Computed values

## brownmillerite-type dicalcium aluminate
HSE06 results
calculated energy band gap: 5.30 eV

## Na4Hf3Ti9N16 (space group P1, triclinic)
r²SCAN results
net magnetic moment μ: 0.00 μ_B/atom

## SbAsSeS2 (space group P21/c, monoclinic), scheme: MBD-FI, parts: layers
HSE06 without dispersion (on r2SCAN+D4's structures) results
exfoliation energy (HSE06, no vdW correction): 0.9 meV/Å^2

## SiTe2 (space group I213)
r2SCAN+rVV10 results
crystal density: 3.77 g/cm3
formation energy with respect to competing phases: 56 meV per atom
cohesive energy: 3.30 eV per atom
measured: SiTe2 (CdI2 type, P-3m1): density = 4.39 g/cm³ (pycnometry)

## ordered RuSe0.25S1.75 (space group Pm, monoclinic)
r²SCAN results
crystal density: 6.21 g/cm3
formation energy with respect to competing phases: 44 meV per atom
cohesive energy: 4.65 eV per atom

## SrLa2Cu2ZnTe3Se3 (space group Cm, monoclinic)
DD-RSH-CAM with spin-orbit coupling results
calculated energy by which the lowest direct gap exceeds the band gap with the DD-RSH-CAM functional: 0.55 eV

## ZnVO3F (space group C2/m)
r2SCAN+rVV10 results
shear modulus of elasticity: 35 GPa
Young's modulus: 89 GPa

## KBeP (space group P63/mmc, hexagonal)
r²SCAN results
formation enthalpy: -0.56 eV per atom

## Ba8BiZn4W3O24 (space group Pm-3m), (110) surface
r²SCAN results
surface energy per unit area: 0.98 J m-2

## ZnSn2O5 (space group Cmcm)
the study of doping limits (r2SCAN, against HSE06's band edges) results
E_pin(p-type) − E_VBM: 1.46 eV
n-type Fermi-level pinning position below the conduction band edge: -0.81 eV

## KAu2 (space group P6/mmm, hexagonal)
r2SCAN+rVV10 results
V/N: 26.7 Å^3/atom
measured: KAu2 (P63/mmc): volume = 22.34 Å³/atom (diffraction)

## BaTiN2 (space group P4/nmm, tetragonal)
r2SCAN+rVV10 results
crystal density: 5.61 g/cm3
formation energy with respect to competing phases: -118 meV per atom
cohesive energy: 5.78 eV per atom